rhombohedral ZnHgSSe (R3m), biaxially strained by +1% in the (0001) plane by CHGNet 0.3.0 (machine-learned potential) (remark: without LO-TO splitting) → ω<sub>max</sub>(Γ) 196 cm⁻¹
rhombohedral HfZrC<sub>2</sub> (hafnium zirconium carbide) (R-3m), biaxially strained by -1% in the (0001) plane by GGA-PBE (remark: without LO-TO splitting) → ω<sub>max</sub>(Γ) 687 cm⁻¹
trigonal Co<sub>2</sub>NiSn<sub>6</sub> intermetallic (P-3m1) by LDA → mean density of states in a window of roughly ±0.2 eV centred on E<sub>F</sub> 0.370 states/eV per atom
hexagonal Ag<sub>2</sub>O by PBE+D3+SOC → N(E<sub>F</sub>) 0.678 states/eV per atom, average Fermi velocity 3.660 10⁵ m/s
trigonal CdHgS<sub>2</sub> (cadmium mercury sulfide) (P3m1), P3m1 ordering, 50% unlike pairs by Stillinger-Weber (force field) → energy measured from that of the P3m1 ordering with an unlike-pair fraction of 33% 0.000 meV/atom
orthorhombic AlB<sub>3</sub>N<sub>4</sub> (Pmm2) by GFN1-xTB (tight binding) (remark: doubtful: it relaxed to a cell whose proportions differ from the given one's by over 8%) → average volume per atom 11.5 Å³/atom
GaAl2N3 (P-3m1) by HSE06@PBE → calculated E<sub>gap</sub> 3.30 eV [experiment: GaAl2N3 (alloy, P63mc): band gap = 4.87 eV (film, optical transmittance and reflectance)]
tetragonal In<sub>2</sub>PSb (P-4m2) by GGA-PBE → average volume per atom 31.2 Å³/atom
cubic Mo<sub>6</sub>PtAl intermetallic (Pm-3), uniaxially strained by +3% along [110], zero transverse strain by PET-OMat-S (machine-learned potential) → total energy per atom referenced to zero strain 13.36 meV/atom, uniaxial stress σ (positive in tension) 8.995 GPa
tetragonal scheelite VBiO<sub>4</sub> (I4<sub>1</sub>/a), -1.5% uniaxial deformation along [110] by SevenNet-l3i5 (machine-learned potential) → total energy per atom referenced to zero strain 1.254 meV/atom, uniaxial stress σ (positive in tension) -2.027 GPa
ZrHfSi2O8 (Imm2) by GGA-PBEsol → m<sub>e</sub>* 1.15 mₑ
TiCo (Pm-3m) by TPSS (remark: not the ground state; doubtful) → net magnetization 0.44 μB per atom
NaLi2Bi3S6 (C2/m), +3% biaxial strain in the (010) plane by r²SCAN → total energy per atom referenced to zero strain 10.50 meV/atom, ⟨σ<sub>∥</sub>⟩ (tension positive) 2.389 GPa
tetragonal TiBaO<sub>3</sub>, biaxially strained by -0.75% in the (001) plane by rSCAN → calculated E<sub>gap</sub> 2.30 eV [experiment: unstrained TiBaO3 (perovskite, P4mm): band gap = 3.3 eV (approximate)]
monoclinic HfTiO<sub>4</sub> (hafnium titanium oxide) (C2/m), biaxially strained by +3% in the (001) plane by GGA-PBEsol → unit-cell edge length a 13.02 angstrom, b-axis length 3.979 angstrom, lattice parameter c 6.650 angstrom, volumetric mass density 5.872 g/cm^3, average nearest-neighbor distance 1.928 angstrom, shortest center-to-vertex distance in the Ti coordination polyhedron 1.741 angstrom [experiment: unstrained HfTiO4 (Pbcn): density = 7.21 g/cm³]
α-PtO<sub>2</sub> (P-3m1), biaxially strained by +2.4% in the (0001) plane by PBE+D3(BJ) → lowest zone-centre optic mode frequency (negative when imaginary) 478.8 cm⁻¹, one-third of the trace of the high-frequency dielectric tensor 9.577